Calculated properties

- HgCdSe2 (P3m1), (11-20) surface, 6.6 Å film: PBE+D4 VBM depth below vacuum 5.65 eV
- HfN (10-10) (P6_3/mmc, No. 194), 8.2 Å thick: DFT-PBE near-Fermi-level density of states (DOS, window half-width ≈ 0.2 eV) 0.353 states/eV per atom
- SbSeI (P2_1/c, No. 14), point defect S_Se, 1-in-12 replacement: rev-vdW-DF2 ΔE_sub -0.18 eV
- ordered In0.8Ga0.2Sb (11-20) (R3m, No. 160), 4.6 Å thick: DFT-r2SCAN electron affinity 3.79 eV
- eta-Hf3N2 (R-3m), (11-20) surface, 6.4 Å film: DFT-PBEsol specific surface energy 2.70 J/m²
- ZnSiN2 (P3m1): DFT-PBE (remark: doubtful) static relative permittivity 11.0
- Ag3Ni (111) (Pm-3m, No. 221), 11.3 Å thick: DFT-r2SCAN (remark: doubtful) near-Fermi-level density of states (DOS, window half-width ≈ 0.2 eV) 0.466 states/eV per atom
- Hf4PtS8Se2 (Cm), sheet, 1 layer: DFT-PBE (remark: doubtful: it includes the strain energy of another functional's geometry) formation energy -1.32 eV/atom
- Zr2CSi (Pmc2_1, No. 26): r²SCAN+SOC near-Fermi-level density of states (DOS, window half-width ≈ 0.4 eV) 0.283 states/eV per atom
- NbTi2Hf2C4N (Imm2, No. 44): DFT-PBE near-Fermi-level density of states (DOS, window half-width ≈ 0.4 eV) 0.254 states/eV per atom
- TlGaSSe (P-6m2), Pb substituting for Ga, 25% Pb: rVV10 lattice parameter a 4.041 Å, c lattice constant 16.21 Å, average nearest-neighbor distance at the 4-coordinate dopant site 2.812 Å, volumetric strain based on volume per atom 5.527 %
- Ge3N4 (I-43d), S substituting for N, 1 in 16: DFT-PBEsol (remark: doubtful) ΔE_sub 2.78 eV
- Al3P2As (Imm2, No. 44): DFT-r2SCAN (remark: doubtful) electron effective mass 0.32 mₑ
- MoPt2-type Pt2W: DFT-PBEsol lattice parameter a 2.760 Å, lattice parameter b 3.938 Å, c lattice constant 8.264 Å
- IrO2 (P4_2/mnm, No. 136), point defect Ta_Ir, 1-in-8 replacement: vdW-DF-C09 near-Fermi-level density of states (DOS, window half-width ≈ 0.4 eV) 0.402 states/eV per atom
- delta-WN (P-6m2, No. 187): DFT-PBE atomic volume 10.3 A^3/atom [lab value: volume 10.23 Å³/atom (diffraction)]
- Mn2Na2AsSb (P4mm, No. 99), point defect Pb_As, 1-in-4 replacement: DFT-PBEsol computed energy separation between the highest filled and lowest empty states 0.000 eV
- vacancy-ordered double perovskite Rb2TeCl6 (111) (Fm-3m, No. 225), 12.2 Å thick: MACE-MPA-0 (machine-learned potential) specific surface energy 0.06 J/m²
- wulfenite (PbMoO4) (I41/a): LAK formation energy -2.19 eV/atom [lab value: formation enthalpy -1053.1 kJ/mol (tetragonal, 298 K)]
- SnNbHfS6 (P3m1, No. 156), point defect P_S (site 5 of 6), 1-in-24 replacement: DFT-PBE (remark: doubtful: it includes the strain energy of another functional's geometry) ΔE_sub 1.26 eV
- CuGaSTe (R3m), (11-20) surface, 7.9 Å film: PBE+D3(BJ) (remark: doubtful: it includes the strain energy of another functional's geometry) specific surface energy 0.48 J/m²
- CdI2-type HfS2: MACE-MPA-0+D3(BJ) (machine-learned potential) formation energy -1.70 eV/atom
- Sn2GeSi9 (Cm, No. 8): DFT-PBEsol average distance between Ge and its 4 nearest neighbours 2.384 Å, average distance between Sn and its 4 nearest neighbours 2.543 Å
- In5AlSe6, two-dimensional crystal: DFT-PBE (remark: doubtful) VBM depth below vacuum 5.86 eV